Simulation summary

formula & space group & functional & volume per atom [Å³ per atom] & observed \\
\hline
Cu₃ErFeO₁₂Ti₃ & #148 & r²SCAN+U & 10 & - \\
SrCo$_2$(AsO$_4$)$_2$ & P$\bar{1}$ & r²SCAN+U & 13 & volume 12.70 Å³/atom (diffraction) \\
ThRu$_4$Sb$_{12}$ & Im$\bar{3}$ & r2SCAN meta-GGA & 24 & - \\
AuSbTe & C2/c & r²SCAN+rVV10 & 27 & - \\
Gd$_2$CF$_2$ & P$\bar{3}$m1 & r2SCAN meta-GGA & 15 & - \\
VZn2 & P63/mmc & r2SCAN meta-GGA & 14 & - \\
Ir$_2$Te$_5$ & Pbcn & r²SCAN+rVV10 & 24 & - \\
Ta$_4$W$_2$ReB$_2$ & Cmmm & r2SCAN meta-GGA & 14 & - \\
Al$_2$TiV$_2$O$_{10}$ & P2$_1$/m & r²SCAN+U & 11 & - \\
Rb$_6$PdGe$_2$S$_8$ & C2/m & rev-vdW-DF2 & 30 & - \\
CsK$_2$Fe$_8$Te$_8$ & Cm & r2SCAN meta-GGA & 28 & - \\
LiGaTi$_2$O$_6$ & R3 & r²SCANh & 10 & - \\
Ho13Cr5Sb6O42 & C2/m & r²SCAN+U & 12 & - \\
Li$_2$DyRhPt$_2$ & P$\bar{3}$m1 & DFT (PBEsol) & 15 & - \\
CaLu2Mg2Ti3O12 & I41/acd & r2SCAN meta-GGA & 12 & - \\
K$_5$MnZrNbO$_5$F$_6$ & P$\bar{4}$2$_1$m & r²SCAN+U+rVV10 & 15 & - \\